Simulation summary

compound; space group; system; method; remark; result; measured
CuPS3; P4_2/mnm; -; r2SCAN; -; "cell parameter a 5.319 Å; c lattice constant 14.90 Å"; a = 5.256, c = 15.066 Å (X-ray diffraction)
In2BiSe4; Imma; P replacing Se (next to 1 Bi and 3 In), 1/16 substitution; TM; -; mean density of states in a window of roughly ±0.4 eV centred on E_F 0.218 states/eV per atom; -
In3Se4; R-3m; Fe replacing In (3-fold site), 1/12 substitution; r2SCAN+D3(BJ); doubtful: the run may have ended in a false, metastable or unconverged electronic or spin state; avg. dopant–NN distance (3 neighbors) 2.455 Å; -
hexagonal Ta2N; P-31m; O replacing N (site 2 of 2), 1/9 substitution; PBEsol; -; substitution energy -0.2 eV; -